Calculations on TiP2 (space group Pnma) with r2SCAN meta-GGA yield a formation energy per atom of -0.88 eV per atom.
With DFT (PBE), we obtain for Th2Sn (space group P6_3/mmc) a formation energy per atom of -0.40 eV per atom.
With r2SCAN meta-GGA, we obtain for YRe2 (space group P63/mmc) a formation energy per atom of -0.23 eV per atom. Experiment gives it a formation enthalpy of -32.45 kcal/mol (298 K).
Calculations on UHf2Hg2 (space group I4/mmm) with r2SCAN meta-GGA yield a formation energy per atom of 0.08 eV per atom.
Calculations on CsRhPb4 (space group I4/mcm) with DFT (PBE) yield a formation energy per atom of -0.15 eV per atom.
Calculations on Li2CaSiSe4 (space group I-42m) with r2SCAN meta-GGA yield a formation energy per atom of -1.33 eV per atom.
Calculations on BiSCl (space group R-3m) with r2SCAN+rVV10 yield a formation energy per atom of -0.74 eV per atom. Experimentally, BiSCl (Pnma) has a formation enthalpy of -208 kJ/mol, or -0.717 eV per atom (give or take 0.023, at 298 K, from decomposition pressures).
With r2SCAN meta-GGA, we obtain for Ni6InSb (space group I4/mmm) a formation energy per atom of -0.07 eV per atom.
Calculations on TiBe (space group Pm-3m) with r2SCAN+rVV10 yield a formation energy per atom of -0.16 eV per atom.
Calculations on Heusler ScNi2Ga with r2SCAN meta-GGA yield a formation energy per atom of -0.56 eV per atom.
Calculations on ZrNCl (space group P4/nmm) with r2SCAN+D4 yield a formation energy per atom of -2.01 eV per atom.
With r2SCAN+rVV10, we obtain for Ta5Si2Sb (space group I4/mcm) a formation energy per atom of -0.46 eV per atom.
Calculations on Y2Ni2PbBi (space group P-4m2) with r2SCAN meta-GGA yield a formation energy per atom of -0.62 eV per atom.
With r2SCAN+rVV10, we obtain for Rb2AgSbCl6 (space group P21/c) a formation energy per atom of -1.53 eV per atom.
Calculations on TbTh2Al6 (space group P6/mmm) with r2SCAN meta-GGA yield a formation energy per atom of -0.50 eV per atom.
With r2SCAN meta-GGA, we obtain for Rh5Ga4Ge (space group R-3m) a formation energy per atom of -0.62 eV per atom.
Calculations on Ba2Hf5Be12 (space group R-3m) with r2SCAN meta-GGA yield a formation energy per atom of -0.07 eV per atom.
With DFT (PBEsol), we obtain for TbMgNi (space group Cmcm) a formation energy per atom of -0.32 eV per atom.
With r2SCAN meta-GGA, we obtain for NaF (space group Pm-3m) a formation energy per atom of -2.81 eV per atom. When NaF (rock-salt, Fm-3m) is measured, the formation enthalpy is -136 kcal/mol.
With r2SCAN+U+rVV10, we obtain for Fe3Si4O10Cl2 (space group P-1) a formation energy per atom of -2.46 eV per atom.
With PBE0, we obtain for RbBeVO4 (space group F-43m) a formation energy per atom of -2.58 eV per atom.
With r2SCAN+rVV10, we obtain for Ag3ICl2 (space group Cmcm) a formation energy per atom of -0.52 eV per atom.
With r2SCAN meta-GGA, we obtain for B2 RhBe a formation energy per atom of -0.63 eV per atom.
Calculations on Ba2Pd2Cd (space group Immm) with r2SCAN meta-GGA yield a formation energy per atom of -0.54 eV per atom.
Calculations on K2MoO4 (space group Fddd) with DFT (PBEsol) yield a formation energy per atom of -2.14 eV per atom. As measured, K2MoO4 (monoclinic, C2/m) has a formation enthalpy of -1499 kJ/mol.
Calculations on CaRh2As2 (space group I4/mmm) with DFT (PBE) yield a formation energy per atom of -0.75 eV per atom.
Calculations on Sr2MnFeO6 (space group P4/mmm) with r2SCAN meta-GGA yield a formation energy per atom of -2.43 eV per atom.
With r2SCAN meta-GGA, we obtain for Ba2HfZrO6 (space group Fm-3m) a formation energy per atom of -3.64 eV per atom.
Calculations on BeSiAs2 (space group Pmc2_1) with r2SCAN meta-GGA yield a formation energy per atom of -0.28 eV per atom.
Calculations on TiTa3B4 (space group Amm2) with r2SCAN meta-GGA yield a formation energy per atom of -0.91 eV per atom.
With HSE06+D3, we obtain for PbSiF8 (space group C2/m) a formation energy per atom of -2.52 eV per atom.
With r2SCAN meta-GGA, we obtain for scheelite-type AgReO4 a formation energy per atom of -1.41 eV per atom. Experiment gives it a formation enthalpy of -176 kcal/mol (298 K).